compound & space group & system & theory & result & measured \\
\hline
C10H8Br2F2Sb2Pt & P-1, #2 & +2% biaxial strain in the (100) plane & HSE06+D3 & lattice constant a 3.978 Å; lattice constant b 9.021 Å; lattice constant c 10.26 Å; density 3.516 g/cm³; mean distance to the nearest neighbour 1.355 Å; shortest distance from C to its first shell of neighbours 1.080 Å & - \\
Zr3O & P6322, #182 & -1% biaxial strain in the (0001) plane & r²SCAN & lattice constant a 5.595 Å; lattice constant c 5.237 Å; density 6.775 g/cm³; mean distance to the nearest neighbour 2.266 Å; shortest distance from O to its first shell of neighbours 2.266 Å; longest distance from O to its first shell of neighbours 2.266 Å & Zr3O (P6322): a = 5.617, c = 5.185 Å (powder, doped, neutron diffraction) \\
CrPt2In & P4/mmm, #123 & +2.4% biaxial strain in the (001) plane & r²SCAN & lattice constant a 4.223 Å; lattice constant c 3.713 Å; density 13.97 g/cm³; mean distance to the nearest neighbour 2.811 Å; shortest distance from Cr to its first shell of neighbours 2.811 Å; longest distance from Cr to its first shell of neighbours 2.986 Å & - \\
Cd2Zn2SeTe3 & P3m1, #156 & - & r²SCAN & lattice constant a 4.386 Å; lattice constant c 14.58 Å; density 5.588 g/cm³; mean distance to the nearest neighbour 2.659 Å & - \\
Fr2AgCl6 & Fm-3m & at 4.5 GPa & r²SCAN & lattice constant a 9.764 Å; density 5.470 g/cm³; mean distance to the nearest neighbour 2.653 Å; shortest distance from Cl to its first shell of neighbours 2.425 Å; longest distance from Cl to its first shell of neighbours 2.425 Å; change in volume -17.20 % & - \\
Al6N3P2As & Pmm2, #25 & at 4 GPa & r²SCAN & lattice constant a 3.080 Å; lattice constant b 4.696 Å; lattice constant c 9.977 Å; density 3.921 g/cm³; mean distance to the nearest neighbour 2.126 Å; shortest distance from Al to its first shell of neighbours 1.956 Å & - \\
Nb4InGaC2 & P-6m2, #187 & -1.6% biaxial strain in the (0001) plane & r²SCAN & lattice constant a 3.109 Å; lattice constant c 14.20 Å; density 8.106 g/cm³; mean distance to the nearest neighbour 2.365 Å; shortest distance from Ga to its first shell of neighbours 2.827 Å; longest distance from Ga to its first shell of neighbours 3.109 Å & - \\
C16H24B2P2 & P-1, #2 & at 2 GPa & r2SCAN+D3(BJ) & lattice constant a 6.417 Å; lattice constant b 7.308 Å; lattice constant c 8.493 Å; density 1.371 g/cm³; mean distance to the nearest neighbour 1.153 Å; shortest distance from P to its first shell of neighbours 1.793 Å & C16H24B2P2 (P-1): a = 6.761, b = 7.616, c = 9.075 Å (single crystal, 99 K, single-crystal X-ray diffraction, on the paper's own axes) \\